DFT results

| compound | symmetry | method | remark | formation energy from the elements [eV per atom] | experimental value |
|---|---|---|---|---|---|
| NbWTiC3 | Cm | HSE06 | doubtful: it includes the strain energy of another functional's geometry | -0.19 | - |
| In4CN2O | I-42m | PBEsol | - | -0.10 | - |
| ordered In0.5Al0.25Ga0.25Te | I-42m | rSCAN | doubtful: it includes the strain energy of another functional's geometry | -0.41 | - |
| ordered In0.5Ga0.125Al0.375As | I-4m2 | r2SCAN | - | -0.47 | - |
| ZrMn4Cu | F-43m | PBEsol | - | 0.01 | - |
| TaZrC2 | P-6 | PBEsol | - | -0.04 | - |
| Ga4AlP2Bi3 | R3m | HSE06 | doubtful: it includes the strain energy of another functional's geometry | -0.13 | - |
| B5N2P2As | R3m | TM | doubtful: it includes the strain energy of another functional's geometry | -0.09 | - |
| TiMoSiC3 | P3m1 | LAK | doubtful: it includes the strain energy of another functional's geometry | 0.03 | - |
| C15 ZrCo2 | - | HSE06 | doubtful: it includes the strain energy of another functional's geometry | 0.23 | formation enthalpy -107 kJ/mol, or -0.371 eV/atom (298 K, direct synthesis calorimetry) |
| Sr4TeSe3 | R-3m | r2SCAN+D3(BJ)-ATM+SOC | - | -2.31 | - |
| ordered ZnHf0.5Ti0.5N2 | P2/m | PET-OMat-S (machine-learned potential) | - | -0.85 | - |
| BaPt2Al2 | I4/mmm | HSE06 | - | -1.01 | - |
| Mg5Hg2S6Se | Imm2 | PET-OMat-S (machine-learned potential) | - | -1.03 | - |
| Ba2ScZrO6 | Fm-3m | OFR2 | - | -3.19 | - |
| AlGa2P2Sb | Cm | LDA | - | -0.35 | - |
| WV2 | Fd-3m | HSE06 | doubtful: it includes the strain energy of another functional's geometry | -0.10 | - |
| Y2La2O | P4/mmm | MACE-MPA-0 (machine-learned potential) | - | -1.12 | - |
| spinel ZnV2O4 | - | LDA | not the ground state; doubtful: it includes the strain energy of another functional's geometry | -2.31 | - |
| ordered In0.25Ga0.5Al0.25Sb0.5As0.5 | Amm2 | HSE06 | - | -0.32 | - |
| Zr2Ru3PtSi3 | Amm2 | AM05 | doubtful: it includes the strain energy of another functional's geometry | -0.84 | - |
| Ag4Cd | Immm | PET-MAD-S 1.6 (machine-learned potential) | - | -0.02 | - |
| AlGa3N2AsSb | Pmm2 | r2SCAN | - | -0.15 | - |
| La2Rh | R-3m | TM | - | -0.41 | - |
| Au2MgSiS4 | Pmn21 | vdW-DF-cx | doubtful: it includes the strain energy of another functional's geometry | -0.59 | - |
| TaVCo6 | Cmmm | AM05 | doubtful: it includes the strain energy of another functional's geometry | -0.13 | - |
| ordered InP0.8As0.2 | R3m | PET-OMat-S (machine-learned potential) | - | -0.23 | - |
| ordered Cs0.5K1.5AuBi | Pm | r2SCAN | - | -0.52 | - |
| BaCdSnO4 | Pmc21 | MACE-MPA-0 (machine-learned potential) | - | -1.90 | - |
| BaAuCd3 | I4mm | r2SCAN | - | -0.43 | - |
| AuGaSSe | I212121 | OFR2 | - | -0.37 | - |
| Lu4CS2 | Cmmm | SevenNet-l3i5 (machine-learned potential) | - | -1.21 | - |